Simulation summary

According to LDA, the (0001) surface of Zr2Ta3 (space group R-3m) (14.6 Å film) has an electronic density of states near the Fermi level (within about 0.2 eV) of 1.532 states/eV per atom.
According to MACE-MPA-0+D3(BJ) (machine-learned potential), a neutral O-site vacancy (V_O) (site 3 of 5) in K2TaNbO6 (space group No. 38) (30-atom cell, from the pure elements) has an E_form of 5.19 eV.
At the PBEsol level, a neutral Al-site vacancy (V_Al) in zinc-blende AlP (32-atom cell) shows a mean outward relaxation of the nearest neighbours around the defect of -0.096 Å and a greatest distance moved by any host atom of 0.096 Å.
Measurements on C (graphene, P6/mmm) find a band gap of 0.0 eV (monolayer). At the vdW-DF-cx level, a freestanding sheet of C (space group No. 166) (3 layers) shows a computed Eg of 0.00 eV.
At the PBEsol+D3(BJ) level, a neutral Bi-site vacancy (V_Bi) in demicheleite-(I) (BiSI) (space group No. 62) (24-atom cell, from the pure elements) (remark: doubtful: it relaxed to a cell whose proportions differ from the given one's by over 8%) shows an E_form of 3.32 eV.
At the PBE level, NbWMo (space group Fmm2) shows an a-axis length of 3.209 Å, a b-axis lattice constant of 4.553 Å, a length of lattice vector c of 13.61 Å, a D_calc of 12.45 g/cc, a mean nearest-neighbour distance of 2.740 Å and a closest atom–atom distance of 2.718 Å.
At the rigid-ion Morse (force field) level, Ge2SnSiO8 (space group Pm) shows a mean atomic volume of 9.7 Å^3/atom.
According to PBE, a (11-20) slab of ordered CdS0.75Se0.25 (space group No. 156) (8.5 Å film) has a valence band maximum below the vacuum level of 6.04 eV.
According to PBEsol, a (010) slab of orthorhombic PdS2 (11.2 Å film) has a surface formation energy of 0.68 J m⁻².
At the PBE+D3(BJ) level, a neutral Se-on-S antisite defect (Se_S) in TaMoS2Se2 (space group No. 187) (24-atom cell, from the pure elements) shows an E_form of 0.36 eV.
At the PET-OMat-S (machine-learned potential) level, HfTi2Fe (space group No. 123) shows an incompressibility of 122 GPa.
When NbS2 (phase not stated) is measured, the formation enthalpy is -356 kJ/mol (298.15 K). At the PBE+D3(BJ) level, NbS2 (space group P63/mmc) shows a ΔHf of -1.17 eV per atom.
At the AM05 level, the (010) surface of Pt2GeSi (space group Pmn21) (11.6 Å film) (remark: doubtful: it includes the strain energy of another functional's geometry) shows a surface formation energy of 1.39 J m⁻².
At the PBEsol level, Hf2GeSiO8 (space group No. 82) shows an electron band mass of 1.21 m_0.
At the PBE+D3 level, a (11-20) slab of CaCd2As2 (space group No. 164) (8.9 Å film) shows a valence band maximum below the vacuum level of 4.27 eV.
According to rev-vdW-DF2, a sheet of GeBiSbTe4 (space group R3m) (1 layer) (remark: doubtful) has an electron affinity of 5.02 eV.
According to PBEsol, GaSc2AlO6 (space group No. 146) (remark: doubtful: it includes the strain energy of another functional's geometry) has a mixing energy relative to GaAl3O6 and GaSc3O6 in the R3 structure of 16.11 meV per atom.
According to rev-vdW-DF2, a freestanding sheet of ordered WS1.5Se0.5 (space group No. 6) (1 layer) has a valence band maximum below the vacuum level of 5.72 eV.
According to optB86b-vdW, a neutral Bi-site vacancy (V_Bi) in Ga2BiSe4 (space group No. 126) (28-atom cell) has a computed maximum gap around the Fermi energy of 1.185 eV and a computed gap between the highest occupied and lowest unoccupied levels of 0.000 eV.
At the PET-MAD-S 1.6+D3(BJ) (machine-learned potential) level, CdSiN2 (space group No. 160) shows a ΔHf of -0.30 eV per atom.
At the HSE06@PBE level, the (100) surface of Al3P2As (space group Pmn21) (9.9 Å film) shows a computed Eg of 1.69 eV.
According to PBEsol, the (001) surface of diamond-cubic Ge (space group Fd-3m) (13.0 Å film, hydrogen-capped) has a valence band maximum below the vacuum level of 4.58 eV.
At the PBEsol level, a (100) slab of NbWO4 (space group No. 65) (10.5 Å film) shows a vacuum work function of 4.63 eV.
According to PBEsol, a (11-20) slab of MnCo (space group No. 187) (8.5 Å film) (remark: doubtful) has a mean nearest-neighbour distance of 2.333 Å, a slab thickness between the outermost nuclei of 7.122 Å and a closest atom–atom distance of 2.273 Å.
At the PBE level, a (11-20) slab of RbLaO2 (space group No. 166) (7.5 Å film) shows an electron affinity of 1.18 eV.
At the PBEsol level, Ga3BP4 (space group No. 215) shows an incompressibility of 99 GPa.
At the r²SCAN level, TiMoRh3Co3 (space group P4mm) shows an electronic density of states near the Fermi level (within about 0.4 eV) of 0.783 states/eV per atom.
According to PBEsol, a (11-20) slab of ordered Cd0.5Zn0.5S (space group No. 160) (3.9 Å film) has an electron affinity of 3.66 eV.
In the lab, bulk Zr0.5Ti0.5O2 (alloy, Pbcn) shows a band gap of 3.65 eV (diffuse reflectance at room temperature). According to HSE06, a (100) slab of ordered Zr0.5Ti0.5O2 (space group No. 31) (3.9 Å film) has a computed minimum vertical band gap of 5.949 eV.
At the PET-OMat-S (machine-learned potential) level, ordered Hf1.5Ti0.5N (space group No. 38) (remark: without LO-TO splitting) shows a maximum zone-center phonon frequency (no LO-TO splitting) of 547 cm⁻¹.
According to PBEsol, Fe2NiC (space group No. 9) has a computed Eg of 0.00 eV.
Measurements on bulk Ge2Sb2Te5 (phase not stated) find an optical gap of 0.5 eV (polycrystal, optical absorption). At the HSE06 level, a (010) slab of Ge2Sb2Te5 (space group No. 8) (12.2 Å film) shows a computed Eg of 0.77 eV.